Calculated properties

intermetallic FePd6Cu (space group P4/mmm, tetragonal) | DFT (LDA) | mean atomic volume: 13 Å3/atom
SrNb2O6 (strontium niobium oxide) (space group Pbcn, orthorhombic) | DFT-r2SCAN | enthalpy of formation: -3.2 eV per atom
MgTi2O4 (magnesium titanium oxide) (space group Cmcm, orthorhombic), (001)-plane biaxial strain: +3% | revTPSS | DOS near EF (about ±0.4 eV): 0.465 states/eV per atom
Nb6MnMg (space group Pm-3), -2.4% uniaxial strain along [111] | MACE-MPA-0 (machine-learned potential) | E_strain: 4.136 meV atom⁻¹ | uniaxial stress σ (positive in tension): -2.985 GPa
Ga5B3N7As (space group P3m1, trigonal) | TM | DOS near EF (about ±0.4 eV): 0.088 states/eV per atom
spinel Ga2ZnO4 | DFT-HSE06 | calculated electronic band gap: 4.3 eV
cubic perovskite MgCsF3, initialized in the I4/mcm phase | DFT-HSE06 | volumetric mass density: 4.766 g cm⁻³ | mean nearest-neighbor separation: 2.280 Å | cell parameter a: 4.210 Å | minimum nearest-neighbour distance for Mg: 2.105 Å
Ba2IrNiO6 (space group Fm-3m) | CHGNet 0.3.0 (machine-learned potential) | bulk modulus B0: 128 GPa
CuFeSb (copper iron antimonide) (space group P4/nmm, tetragonal) | PET-OMat-S (machine-learned potential) | polycrystalline shear modulus in the Voigt-Reuss-Hill approximation: 43.08 GPa | isotropic Young's modulus in the Voigt–Reuss–Hill (VRH) scheme: 111.8 GPa | C11: 138.2 GPa | C12: 87.12 GPa | C13: 54.70 GPa | C33: 160.7 GPa
ScO2 (space group C2/m) | HSE12 | mean atomic volume: 10 Å3/atom
Cd2TlAlCl4 (cadmium thallium aluminum chloride) (space group Cm, monoclinic) | optB86b-vdW (remark: doubtful: it includes the strain energy of another functional's geometry) | enthalpy of formation: -1.0 eV per atom
Y5CN4 (space group I4/m, tetragonal) | PET-OMAD-S (machine-learned potential) | C44: 100.1 GPa | νH: 0.219 | vL (polycrystal): 7.071 km/s | vt (polycrystal): 4.240 km/s | Debye temperature from elastic constants: 571.4 K
CdSc2SnO6 (cadmium scandium tin oxide) (space group R3, rhombohedral), uniaxial strain ε = +1% along [0001] | DFT-r2SCAN | median optical transition energy: 8.275 eV | E_strain: 0.597 meV atom⁻¹ | uniaxial stress σ (positive in tension): 1.760 GPa
CoNi3Ag2 (space group P3m1) | EAM (force field) (remark: without LO-TO splitting) | maximum zone-center phonon frequency (no LO-TO splitting): 291 cm^-1
CdPbSTe (space group I-4m2, tetragonal) | DFT-HSE06 | mean atomic volume: 28 Å3/atom
C14H12N2O4 (space group P-1, triclinic), external pressure of 3 GPa | r2SCAN+D3(BJ) | longest H bond length in the first coordination shell: 1.096 Å | (V − V0)/V0: -14.97 %
CF4 (space group Fdd2, orthorhombic) | DD-PBE0 | calculated Eg^dir: 16.96 eV
intermetallic SrLi2Pt (space group Cmcm, orthorhombic) | r2SCAN+SOC | DOS near EF (about ±0.2 eV): 0.287 states/eV per atom
DyCu2Sn2 (space group I4/mmm) | BEEF-vdW (remark: doubtful: it includes the strain energy of another functional's geometry) | enthalpy of formation: -0.3 eV per atom
Li4UO5 (lithium uranium oxide) (space group I4/m, tetragonal), (001)-plane biaxial strain: +1.5% | DFT-r2SCAN | εs: 17
rock-salt MgS (space group Fm-3m) | DFT (LDA) | mean atomic volume: 17 Å3/atom [experiment: volume 17.61 Å³/atom (diffraction)]
Au5PbGe (gold lead germanide) (space group P4/mmm, tetragonal) | DFT-r2SCAN (remark: without LO-TO splitting) | maximum zone-center phonon frequency (no LO-TO splitting): 160 cm^-1
LaNiO3 (space group R-3c), -1.2% uniaxial strain along [1-100] | DFT-r2SCAN (remark: doubtful: the cells may differ in a second way, such as a distortion that only some of them made, so their differences needn't come from the stated change) | E_strain: -0.046 meV atom⁻¹ | uniaxial stress σ (positive in tension): -0.463 GPa
intermetallic LaBi (space group P4/mmm, tetragonal) | DFT-PBEsol | DOS near EF (about ±0.2 eV): 0.484 states/eV per atom | polycrystalline shear modulus in the Voigt-Reuss-Hill approximation: 14.12 GPa | isotropic Young's modulus in the Voigt–Reuss–Hill (VRH) scheme: 39.15 GPa | C11: 108.4 GPa | C12: 36.37 GPa | C13: 31.39 GPa